Simulation summary

nickeline (NiAs) in P63/mmc, (10-10) surface, 12.7 Å film; GGA-PBE; calculated band gap: 0.00 eV [experimental value: bulk NiAs (niccolite, P63/mmc): band gap = 0 eV (metallic, no gap)]
LiTiO2, (001) surface slab, approximately 8 Å thick; HSEsol; calculated band gap: 0.00 eV
(100)-oriented VRh2Sn surface in I4/mmm, 6.0 Å slab; GGA-PBEsol; calculated band gap: 0.00 eV
rutile HfO2 in P42/mnm; PBEsol0; calculated band gap: 6.37 eV [experimental value: HfO2 (phase not stated): band gap = 5.6 eV]
monoclinic ZrO2 in P21/c, (001) surface, 5.3 Å film; HSEsol (remark: doubtful: the cells may differ in a second way, such as a distortion that only some of them made, so their differences needn't come from the stated change); calculated band gap: 5.43 eV [experimental value: bulk ZrO2 (P21/c): band gap = 5.5 eV]
zinc-blende Si0.5Ge0.5 in F-43m; LDA (VWN); calculated band gap: 0.53 eV [experimental value: Si0.5Ge0.5 (alloy, amorphous): optical gap = 1.45 eV (film, hydrogenated a-Si,Ge:H, about 50 at.% Ge, glow discharge, Tauc plot)]
KMgSb in P4/nmm; HSE; calculated band gap: 1.96 eV
zinc-blende GaP; PBEsol+D3; calculated band gap: 1.49 eV [experimental value: band gap = 2.25 eV (p-type)]
ordered MgBr1.5Cl0.5, ultrathin sheet; HSE06@PBE; calculated band gap: 4.76 eV
PbCdHgZn3Se6 in Cm; PBE0; calculated band gap: 2.41 eV
BiSbTe3 in P21/m, ultrathin sheet, 2L; HSE06@PBE; calculated band gap: 0.71 eV
LiI in Fm-3m, (110) surface, 4.3 Å film; PBEsol+D3(BJ); calculated band gap: 3.69 eV [experimental value: bulk LiI (Fm-3m): optical gap = 5.94 eV (lowest exciton peak)]